Computed values

Q: What does SevenNet-0+D3(BJ) (machine-learned potential) give for ordered GaSe0.75S0.25 [#186] ((0001) biaxial strain, ε_∥ = +2.4%, ε_⊥ = 0) (remark: without LO-TO splitting)?
A: The highest Γ-point phonon frequency is 281 cm⁻¹.
As measured, unstrained GaSe0.75S0.25 (alloy, P-6m2) has a highest zone-centre phonon of 324.9 cm⁻¹ (300 K, Raman scattering).